When a neutral In monovacancy (V$_\text{In}$) in InIr$_{3}$B (space group Pm-3m) (40-atom cell, from the pure elements) is calculated with r2SCAN+rVV10, the ΔE$_{f}$ is 2.98 eV.

When ScY$_{2}$Te$_{2}$(1 0 0) (space group P4/mbm) (12.0 Å film) is calculated with r2SCAN+SOC, the work function Φ is 3.48 eV.

We ran HSE06 on In$_{4}$Mg$_{4}$Ba$_{5}$(1 0 1) (space group C2/m) (9.4 Å film) (remark: doubtful: the cells may differ in a second way, such as a distortion that only some of them made, so their differences needn't come from the stated change) and found that its mean density of states in a window of roughly ±0.2 eV centred on E$_{F}$ is 0.506 states/eV per atom.

When NbTaSr$_{2}$N$_{2}$O$_{4}$ (space group I4) is calculated with TPSSh, the computed band gap is 2.15 eV.

We ran BLYP on tantalum metal (space group Im-3m) and found that its atomic volume is 18.8 Å³ per atom. Experimentally, it has a volume of 18.01 Å³/atom (diffraction).

We ran PBEsol on Ga$_{2}$Ca$_{3}$Ge$_{2}$ (space group Immm) and found that its mean density of states in a window of roughly ±0.4 eV centred on E$_{F}$ is 0.306 states/eV per atom.

We ran SCAN on BaCdCu4O6 (space group C2/m) (remark: doubtful: it includes the strain energy of another functional's geometry) and found that its ΔH$_{mix}$ relative to BaCu$_{2}$O$_{3}$ (Cmmm) and CdCu$_{2}$O$_{3}$ (Cmmm) is 39.78 meV atom⁻¹.

When Au$_{3}$Pt$_{2}$(10-11) (space group R-3m) (9.8 Å film) is calculated with SG4, the mean density of states in a window of roughly ±0.2 eV centred on E$_{F}$ is 0.702 states/eV per atom.

When Mo$_{2}$Ta$_{5}$(0 0 1) (space group I4/mmm) (11.4 Å film) is calculated with HSE06 (remark: doubtful: it includes the strain energy of another functional's geometry), the surface formation energy is 2.96 J m-2.

When silicon carbide (space group P3m1) is calculated with r2SCAN, the strong-absorption onset (α = 10 μm⁻¹) is 5.067 eV, the reflectance at 589 nm is 20.35 %, the real refractive index (589 nm) is 2.644, the optical extinction coefficient at a wavelength of 589 nm is 0.000, the real refractive index (193 nm) is 3.891 and the optical extinction coefficient at a wavelength of 193 nm is 1.157. In experiments on SiC (wurtzite, P63mc), the refractive index is 2.648 (at 589.5 nm).

When a (110) film of ZnPdMg$_{3}$ (about 9 Å thick (on the ordered crystal's own axes), with In for the outermost Mg) is calculated with HSE06, the work function Φ is 4.10 eV.

We ran MACE-MPA-0 (machine-learned potential) on a neutral Si interstitial in SnGeSi8 (space group P1) (30-atom cell, from the pure elements) and found that its ΔE$_{f}$ is 2.49 eV.

We ran LDA on a neutral Pd monovacancy (V$_\text{Pd}$) in PdCeSb$_{2}$ (space group P4/nmm) (32-atom cell) and found that its mean density of states in a window of roughly ±0.4 eV centred on E$_{F}$ is 2.546 states/eV per atom.

We ran LDA on MnK$_{2}$H$_{6}$(1 1 0) (space group Fm-3m) (5.7 Å film) and found that its maximum spin magnetic moment on a single atom is 3.349 Bohr magnetons.

When VTi$_{2}$Zr$_{2}$N$_{5}$ (space group I4mm) is calculated with PBEsol, the single-crystal elastic constant C33 is 544.4 GPa, the single-crystal elastic constant C44 is 129.0 GPa, the ν$_{VRH}$ is 0.250, the polycrystalline P-wave velocity is 8.823 km/s, the isotropic aggregate V$_{S}$ is 5.093 km/s and the Debye temperature from elastic constants is 773.8 K.

We ran r2SCAN on CuBa$_{2}$O$_{3}$ (space group Immm) and found that its lattice constant a is 3.801 angstrom, its unit-cell edge length b is 4.118 angstrom and its c-axis length is 13.05 angstrom.

We ran PBEsol on K incorporated on the Cs sublattice (K$_\text{Cs}$) (18-fold site) in Fe$_{2}$Cs$_{6}$O$_{5}$ (space group Cm) (1 in 12) and found that its net magnetic moment of the simulation cell (spin only) is 0.000 Bohr magnetons and its maximum spin magnetic moment on a single atom is 2.963 Bohr magnetons.

When AlPdSr$_{2}$(11-20) (space group R3m) (13.1 Å film) is calculated with SG4, the mean density of states in a window of roughly ±0.2 eV centred on E$_{F}$ is 0.860 states/eV per atom.

When Bi$_{4}$SnS$_{7}$ (space group Cm) is calculated with PBEsol, the atomic volume is 25.1 Å³ per atom.

When a neutral O interstitial in Co7NiB8 (space group Pm) (32-atom cell) is calculated with LDA (remark: doubtful: the average over energy may be far from the value at the Fermi level itself, and can even change the other way), the mean density of states in a window of roughly ±0.4 eV centred on E$_{F}$ is 0.402 states/eV per atom.

When a neutral Sr monovacancy (V$_\text{Sr}$) in BiRh$_{4}$Sr$_{2}$Sb$_{3}$ (space group C222) (30-atom cell, from the pure elements) is calculated with LDA (remark: doubtful: it includes the strain energy of another functional's geometry), the ΔE$_{f}$ is 4.17 eV.

When Al$_{4}$Au$_{2}$PtPdCa$_{2}$ (space group Amm2) is calculated with r2SCAN-L, the atomic volume is 19.7 Å³ per atom.

When As incorporated on the S sublattice (As$_\text{S}$) (site 3 of 5) in Sn$_{2}$Pb$_{2}$MgS$_{5}$ (space group R3m) (1 in 15) is calculated with HSE06, the computed gap between the highest occupied and lowest unoccupied levels is 0.000 eV.

We ran PET-OMat-S (machine-learned potential) on BiZr$_{2}$Y$_{2}$Sb (space group Cmcm) and found that its modulus of rigidity (Hill average) is 37.10 GPa, its E$_{VRH}$ is 95.80 GPa, its max. Γ phonon freq. (computed cell) is 207.2 cm^-1, its ΔH$_{mix}$ relative to YZrSb (I4/mmm) and YZrBi (I4/mmm) is 3.124 meV atom⁻¹, its ν$_{VRH}$ is 0.291 and its polycrystalline P-wave velocity is 4.138 km/s.

When rock-salt NbC (space group Fm-3m) is calculated with HSE06, the incompressibility is 332 GPa. When it is measured, the bulk modulus is 296 GPa.

We ran HSE12 on a (100) film of Rh$_{5}$V$_{4}$ (about 8 Å thick ({110} on the underlying cubic axes), with Ir for the outermost Rh) and found that its work function Φ is 4.53 eV.

When a neutral Hf monovacancy (V$_\text{Hf}$) (site 1 of 2) in PtHf$_{3}$Se$_{8}$ (space group C2/m) (36-atom cell, from the pure elements) is calculated with PBEsol (remark: doubtful: it includes the strain energy of another functional's geometry), the ΔE$_{f}$ is 6.11 eV.

We ran r2SCAN on Mn$_{2}$SrF$_{6}$(0 1 0) (space group C2/m) (8.1 Å film) (remark: not the ground state) and found that its net magnetization is 1.11 μB per atom.

When BeK$_{2}$O$_{2}$ (space group P2$_{1}$/c) is calculated with HSEsol, the computed lowest direct bandgap is 4.727 eV.

When P incorporated on the Se sublattice (P$_\text{Se}$) in Al$_{3}$AgAs$_{2}$Se$_{2}$ (space group P-4m2) (1 in 8) is calculated with r2SCAN, the computed maximum gap around the Fermi energy is 1.281 eV and the computed gap between the highest occupied and lowest unoccupied levels is 0.000 eV.

When Co incorporated on the Si sublattice (Co$_\text{Si}$) in stannite ZnCu$_{2}$SiTe$_{4}$ (1 in 4) is calculated with r2SCAN+rVV10 (remark: doubtful: the moment doesn't fit the electron count, so bands are partly filled on this k-mesh), the computed maximum gap around the Fermi energy is 0.208 eV and the computed gap between the highest occupied and lowest unoccupied levels is 0.000 eV. Experiment gives undoped ZnCu2SiTe4 (tetragonal, I-42m) a band gap of 1.47 eV.

When CoTeBr (space group C2/m) is calculated with rVV10, the hole eff. mass (directional harmonic avg.) is 1.318 mₑ, the modulus of rigidity (Hill average) is 18.48 GPa, the E$_{VRH}$ is 47.47 GPa and the ν$_{VRH}$ is 0.284.